Simulation summary

1. lanthanum copper oxysulfide (space group P4/nmm, tetragonal), -3% uniaxial strain parallel to [110]: GGA-PBEsol a 3.895 Å, unit cell dimension c 8.484 Å, crystallographic density Dx 6.469 g/cm3, average distance from each atom to its closest neighbor 2.353 Å, minimum distance from S to its nearest neighbors 2.375 Å, longest S bond length in the first coordination shell 2.375 Å [experiment: unstrained LaCuOS (P4/nmm): a = 3.996, c = 8.517 Å (powder, X-ray diffraction); unstrained LaCuOS (P4/nmm): density 6.14 g/cm³ (measured density)]
2. Ga2PSb (space group R-3m): rSCAN D(E) averaged from about 0.2 eV below to about 0.2 eV above EF 0.417 states/eV per atom, average electron speed at the Fermi level 9.387 10⁵ m/s
3. SrWO₃ (space group Pm3̄m, cubic): LDA D(E) averaged from about 0.2 eV below to about 0.2 eV above EF 0.330 states/eV per atom
4. CdZn₂SeTe₂ (space group Cm, monoclinic), under biaxial strain of +2.4% in the (010) plane, other dimensions fixed: r²SCAN theoretical Eg (direct) 0.969 eV